Computed values

Compound, Symmetry, System, Method, Result, experiment
cubic InCuPdMg, No. 216, -, r2SCAN, ρ_calc 7.93 g/cm3; energy of cohesion 3.43 eV atom⁻¹; density of states at the Fermi energy 0.29 per eV per atom, -
orthorhombic Mg4Eu2KGe4, No. 71, -, r2SCAN, formation enthalpy -0.47 eV atom⁻¹, -
cubic CoMnLiGe, No. 216, -, PBE, maximum magnetic moment on an individual atom 2.99 μB; spontaneous magnetization 0.74 T; modulus of the electron spin polarization P(EF) 100 %; energy of the lowest non-ferromagnetic order relative to the ferromagnetic state 115 meV per magnetic atom, -
rhombohedral YKRb2F6, No. 146, -, r2SCAN, ρ_calc 3.26 g/cm3; formation energy with respect to competing phases 28 meV/atom; energy of cohesion 4.71 eV atom⁻¹, -
LaCoRuSi2, I-4m2, -, r2SCAN, total magnetic moment per atom 0.00 μB/atom, -
cubic RuNa2O4, No. 227, -, r2SCAN, formation enthalpy -1.41 eV atom⁻¹, -
LiCaAuC4, C2, -, r2SCAN, total magnetic moment per atom 0.00 μB/atom, -
triclinic VPb2O2F5, No. 2, -, PBE, ρ_calc 6.44 g/cm3; formation energy with respect to competing phases 3 meV/atom; energy of cohesion 4.74 eV atom⁻¹, -
tetragonal BaF2 (barium fluoride), No. 129, -, r2SCAN, total magnetic moment per atom 0.00 μB/atom, -
monoclinic MnLa2LiO6, No. 14, -, r²SCAN+U, formation enthalpy -2.84 eV atom⁻¹, -
δ-aluminum oxyhydroxide, No. 31, -, PBE0, atomic volume 7.0 Å³ per atom, volume 7.05 Å³/atom (diffraction)
cubic Pd2MgSb, No. 225, -, r2SCAN, atomic volume 17.1 Å³ per atom, -
Gd2Co3Ga, R-3m, -, r2SCAN, atomic volume 16.9 Å³ per atom, -
tetragonal MgCu2O2, No. 92, -, r2SCAN, total magnetic moment per atom 0.00 μB/atom, -
orthorhombic Pb2TlF5, No. 63, -, r2SCAN, atomic volume 18.4 Å³ per atom, -
hexagonal CdRbSb, No. 187, start: r²SCAN, G0W0 from r²SCAN, minimum direct gap from r²SCAN-based G₀W₀ 0.80 eV; smallest vertical gap minus band gap by single-shot GW on r2SCAN orbitals 0.28 eV, -